Benchmark for Cs2PoI6 (Fm-3m)

Lattice constant a: calculated: DFT-r2SCAN 12 Å; DFT-HSE06 12.09 Å | expt.: 11.79 Å
Volume: calculated: DFT-HSE06 49.04 Å³/atom; r2SCAN+D3(BJ)-ATM 46.48 Å³/atom; r2SCAN+rVV10 45.48 Å³/atom; rev-vdW-DF2 45.53 Å³/atom; N12 48.68 Å³/atom; PET-MAD-S 1.6 (machine-learned potential) 47.42 Å³/atom; DFT-PBEsol 44.66 Å³/atom; GAM 51.6 Å³/atom; BLYP+D3(BJ) 45.71 Å³/atom; TM 44.96 Å³/atom; DFT-r2SCAN 48.01 Å³/atom; optB88-vdW 47.2 Å³/atom; r2SCAN+D3(BJ) 46.18 Å³/atom | expt.: 45.52 Å³/atom (diffraction)